{"compound": "cubic CsPbCl3", "space_group": "Pm-3m, cubic", "method": "HSE", "formation energy per atom [eV atom⁻¹]": -1.6}
{"compound": "Li2GeO3", "space_group": "Cmc21, orthorhombic", "system": "single point on the r2SCAN geometry", "method": "r2SCAN with independent particles and HSE06's gap", "high-frequency dielectric constant": 2.80}
{"compound": "C15 HfV2", "space_group": "Fd-3m, cubic", "experimental value": "Debye temperature = 187 K (Laves phase, calorimetric)", "method": "r2SCAN+D4", "longitudinal velocity of sound [km s⁻¹]": 4.20, "shear-wave speed [km s⁻¹]": 1.92, "Debye temperature (Θ_D) [K]": 251}
{"compound": "rock salt EuTe", "space_group": "Fm-3m, cubic", "experimental value": "C44 = 16.3 GPa (77.6 K)", "method": "r2SCAN+rVV10", "elastic modulus C33 [GPa]": 104, "elastic modulus C44 [GPa]": 17.1, "elastic modulus C66 [GPa]": 17.1}
{"compound": "rock salt AgBr", "space_group": "Fm-3m, cubic", "experimental value": "formation enthalpy = -0.514 eV/atom (298 K)", "method": "AM05", "formation energy per atom [eV atom⁻¹]": -0.2}
{"compound": "rutile ZnF2", "space_group": "P42/mnm", "experimental value": "volume = 11.56 Å³/atom (293 K, diffraction)", "method": "revPBE+D3", "volume [Å³/atom]": 12}
{"compound": "rhombohedral BiFeO3", "space_group": "R3c, rhombohedral", "experimental value": "C11 = 215 GPa (by acoustic pump-probe spectroscopy, on a single crystal), C44 = 40 GPa (by acoustic pump-probe spectroscopy, on a single crystal)", "method": "RPBE", "remark": "from a calculation that gave no moduli", "elastic modulus C11 [GPa]": 162, "elastic modulus C12 [GPa]": 84.2, "elastic modulus C13 [GPa]": 21.2, "elastic modulus C33 [GPa]": 103, "elastic modulus C44 [GPa]": 14.4, "elastic modulus C66 [GPa]": 39.0}
{"compound": "erbium silicide (ErSi)", "space_group": "Cmcm, orthorhombic", "experimental value": "volume = 20.49 Å³/atom (diffraction)", "method": "optB88-vdW", "volume [Å³/atom]": 21}
{"compound": "Zr2InC MAX phase", "space_group": "P63/mmc", "method": "PBE0", "elastic modulus C33 [GPa]": 242, "elastic modulus C44 [GPa]": 81.3, "elastic modulus C66 [GPa]": 102}
{"compound": "tetragonal CsPb2Br5", "space_group": "I4/mcm, tetragonal", "method": "AM05", "volume [Å³/atom]": 36}
{"compound": "ilmenite-type MnTiO3", "experimental value": "highest zone-centre phonon = 684 cm⁻¹ (ilmenite, ceramic, 300 K, Raman spectroscopy)", "method": "PBE0", "remark": "without LO-TO splitting", "highest optical phonon frequency at Γ [cm-1]": 702}
{"compound": "antifluorite Li2Te", "experimental value": "formation enthalpy = -355.64 kJ/mol (298.15 K)", "method": "vdW-DF2", "formation energy per atom [eV atom⁻¹]": -1.2}
{"compound": "C15 YFe2", "space_group": "Fd-3m", "method": "PBE0", "volume [Å³/atom]": 18}
{"compound": "titanium indium carbide (Ti2InC)", "space_group": "P63/mmc, hexagonal", "method": "optB86b-vdW", "formation energy per atom [eV atom⁻¹]": -0.7}
{"compound": "Ir", "experimental value": "bulk modulus = 355 GPa (fcc, 300 K)", "method": "r²SCAN", "bulk elastic modulus [GPa]": 380}
{"compound": "1T-PtS2", "experimental value": "volume = 18.26 Å³/atom (diffraction)", "method": "revPBE", "remark": "it relaxed far from the starting structure", "volume [Å³/atom]": 31}
{"compound": "orthorhombic LiBH4", "method": "LAK", "theoretical energy band gap [eV]": 7.5}
{"compound": "half-Heusler ZrNiSn", "experimental value": "smallest direct gap = 1.0 eV (half-Heusler, single crystal, optical reflectivity with Kramers-Kronig analysis)", "method": "r2SCAN0", "theoretical minimum vertical gap between the valence and conduction bands [eV]": 2.05}
{"compound": "lutetium iron oxide (LuFe2O4)", "space_group": "R-3m, rhombohedral", "experimental value": "volume = 12.34 Å³/atom (diffraction)", "method": "optB86b-vdW", "volume [Å³/atom]": 12}
{"compound": "half-Heusler TiNiSn", "system": "single point on the r2SCAN geometry", "method": "RPA", "cohesion energy [eV atom⁻¹]": 4.64}
{"compound": "bytízite (Cu3SbSe3)", "system": "single point on the r2SCAN geometry", "experimental value": "optical gap = 0.95 eV (roughly, from a Tauc plot for an indirect gap, at room temperature, by optical absorption, on a powder)", "method": "HSE", "theoretical energy band gap [eV]": 1.3}
{"compound": "BaMnF4", "space_group": "Cmc21", "method": "r²SCAN", "elastic modulus C33 [GPa]": 68.7, "elastic modulus C44 [GPa]": 20.7, "elastic modulus C66 [GPa]": 23.4}
{"compound": "hematite (Fe2O3)", "experimental value": "bulk modulus = 225 GPa (corundum type (alpha), single crystal, single-crystal XRD compression)", "method": "PBE+U", "bulk elastic modulus [GPa]": 187}
{"compound": "trigonal Mg3Bi2", "experimental value": "Mg3Bi2 (amorphous): optical gap = 0.42 eV (film, annealed at 200 K, 40.4 at.% Bi, optical absorption)", "method": "r2SCANh", "theoretical energy band gap [eV]": 0.6}